Calculated properties

PET-MAD-S 1.6 (machine-learned potential) gives Cs2 H2 S1 in No. 15 (remark: without LO-TO splitting) a highest-frequency Γ mode without LO–TO splitting of 4381 cm⁻¹.
BEEF-vdW predicts that Cu1 O1 in No. 131 (remark: without LO-TO splitting) has a highest-frequency Γ mode without LO–TO splitting of 512 cm⁻¹. In the lab, Cu1 O1 (monoclinic (tenorite), C2/c) shows a highest zone-centre phonon of 625 cm⁻¹ (powder, 300 K, Raman spectroscopy).
PBEsol gives P1 Pt1 Sr1 in No. 187 (remark: without LO-TO splitting) a highest-frequency Γ mode without LO–TO splitting of 317 cm⁻¹.
PBEsol gives Co2 Nb1 Zr2 in No. 71 ((001) plane strained biaxially by +2.4%) (remark: without LO-TO splitting) a highest-frequency Γ mode without LO–TO splitting of 231 cm⁻¹.
sX-LDA gives Cl4 Pb1 in No. 121 (external pressure of 4.5 GPa) (remark: without LO-TO splitting) a highest-frequency Γ mode without LO–TO splitting of 372 cm⁻¹.
r²SCAN predicts that Al1 Cu1 Ni2 in No. 47 (remark: without LO-TO splitting) has a highest-frequency Γ mode without LO–TO splitting of 340 cm⁻¹.
SevenNet-0 (machine-learned potential) gives Ga1 Li1 Mg2 S4 in No. 121 (remark: without LO-TO splitting) a highest-frequency Γ mode without LO–TO splitting of 313 cm⁻¹.
MACE-MPA-0 (machine-learned potential) predicts that Cd4 S6 Se1 Zn3 in No. 160 (external pressure of 2 GPa) (remark: without LO-TO splitting) has a highest-frequency Γ mode without LO–TO splitting of 324 cm⁻¹.
PBEsol predicts that Al3 Pt2 Y1 in No. 191 (remark: without LO-TO splitting) has a highest-frequency Γ mode without LO–TO splitting of 472 cm⁻¹.
HSE06 gives ordered In0.75Ga0.25P0.75As0.25 in No. 6 (remark: without LO-TO splitting) a highest-frequency Γ mode without LO–TO splitting of 351 cm⁻¹.
PBEsol gives TiPd2Sn in P4/mmm (remark: without LO-TO splitting) a highest-frequency Γ mode without LO–TO splitting of 238 cm⁻¹.
PBEsol predicts that Be3 S4 Te2 Zn3 in No. 156 (remark: without LO-TO splitting) has a highest-frequency Γ mode without LO–TO splitting of 618 cm⁻¹.
optB88-vdW gives O3 W1 in No. 129 (shear strain of +3% between the [001] and [110] directions) (remark: without LO-TO splitting) a highest-frequency Γ mode without LO–TO splitting of 997 cm⁻¹.
PBEsol gives Al1 Ga2 Mo3 Sb3 in No. 42 ((100) plane strained biaxially by -2.4%) (remark: without LO-TO splitting) a highest-frequency Γ mode without LO–TO splitting of 353 cm⁻¹.
r²SCAN+D3(BJ) gives SrAgO2 in C2/m (remark: without LO-TO splitting) a highest-frequency Γ mode without LO–TO splitting of 521 cm⁻¹.
HSE06 predicts that As1 C1 Mg1 Sc2 in No. 123 (in the MgSc2CSb lattice) (remark: without LO-TO splitting) has a highest-frequency Γ mode without LO–TO splitting of 586 cm⁻¹.